At the optB88-vdW level, rock-salt magnesium telluride shows a volume per atom of 27 Å3/atom. As measured, MgTe (P63mc) has a volume of 32.42 Å³/atom (diffraction).
At the DFT-HSE06 level, MgP2 (I4122, no. 98) shows an incompressibility of 50 GPa.
According to AM05, CVMo (P3m1, no. 156) (superlattice with a 3 + 3 repeat) has a mean density of states in a window of roughly ±0.4 eV centred on EF of 0.536 states/eV per atom.
At the PBEsol+DMFT level, Ni4Au (Immm, no. 71) shows a theoretical band gap of 0.0 eV.
According to MACE-MPA-0 (machine-learned potential), ZrNbFe (Pmmn, no. 59) (superlattice with a 2 + 2 repeat) has a ΔHf of 0.0 eV atom⁻¹.
According to HSE12s, CsKRuI6 (F-43m) (1 + 1 superlattice) (remark: doubtful: the run may have ended in a false, metastable or unconverged electronic or spin state) has a theoretical band gap of 0.0 eV.
At the PET-OMat-S (machine-learned potential) level, LaPd2SbAs (P4/nmm, no. 129) shows an elastic tensor component C44 of 13.72 GPa, a Γ-point frequency of the computational cell's topmost phonon branch of 210.4 1/cm, a polycrystalline Poisson's ratio ν (Hill average) of 0.405, an aggregate compressional wave velocity VP of 3.856 km/s, an aggregate shear-wave velocity VS of 1.538 km/s and an elastic Debye temperature θD of 186.1 K.
According to SevenNet-0+D3(BJ) (machine-learned potential), AgGaS2 (P-4m2) has an incompressibility of 65 GPa. Experimentally, AgGaS2 (chalcopyrite, I-42d) has a bulk modulus of 67 GPa.
At the DFT-PBEsol level, BaHgO2 (R-3m, no. 166) shows a volume per atom of 23 Å3/atom. When BaHgO2 (P6322) is measured, the volume is 20.59 Å³/atom (diffraction).
According to DFT-PBEsol, Cs2BiSbTe4 (Pm, no. 6) (superlattice with a 2 + 2 repeat) (remark: doubtful) has an orientationally averaged effective hole mass (harmonic average) of 1.221 m_e.
According to TM, UBiTe (P4/nmm) has a total magnetic moment per atom of 0.9 μ_B/atom. Measurements on it find a saturation moment per atom of 0.7333 μB (single crystal, along c, 2 K, VSM magnetisation against field).
At the DFT-r2SCAN level, MnMoIr6 (P-3m1, no. 164) (superlattice with a 2 + 2 repeat) shows a volume per atom of 14 Å3/atom.